DFT results

RuBi2AlO6 (R-3) was studied in rev-vdW-DF2 (remark: doubtful: it includes the strain energy of another functional's geometry), where its formation energy equals -1.69 eV per atom.
Within sX-LDA, Li3VO4 (P2/c) (-3% uniaxial strain along [010]) is found to have a calculated smallest direct gap of 3.918 eV. Experiment gives unstrained Li3VO4 (Pmn21) an optical gap of 3.87 eV (single crystal, UV-visible transmission edge).